DFT results

| formula | space group | case | theory | remark | magnetic moment per atom [μB/atom] | experimental value |
|---|---|---|---|---|---|---|
| HgIrF6 | R-3 | - | LDA | doubtful: the smearing may have much effect on the result | 0.11 | - |
| Fr2Ni2Br3Cl3 | R-3m | on the lattice of Fr2Pd2Br3Cl3 | r²SCAN | - | 0.40 | - |
| Ti8Co6PdPt | P2/m | - | AM05 | - | 0.21 | - |
| Fe2Co4Si3Ge | Pmm2 | - | GGA-PBEsol | - | 0.44 | - |
| CrTiSiC3 | P3m1 | on the lattice of WTiSiC3 | HSE06 | - | 0.33 | - |
| Li2NiBr5 | Cm | -1.6% biaxial strain in the (010) plane | r²SCAN | - | 0.00 | - |
| KLiMnO2 | C2/m | spins ferromagnetic | PBEsol+SOC | - | 1.00 | - |
| Cr3GaHfSe8 | R3m | spins parallel | MGGAC | - | 0.69 | - |
| ZnMnGe | P4/nmm | on the lattice of MgMnGe | r²SCAN | - | 1.19 | - |
| D022 VPt3 | - | - | rev-vdW-DF2 | - | 0.13 | saturation moment per atom = 0.025 μB (4.2 K, high-field magnetization to 150 kOe) |
| RuCo8 | I4/mmm | - | r²SCAN | - | 1.78 | - |
| Mn6BGe2 | P-62m | +1.5% uniaxial strain along [11-20] | LDA | - | 1.66 | - |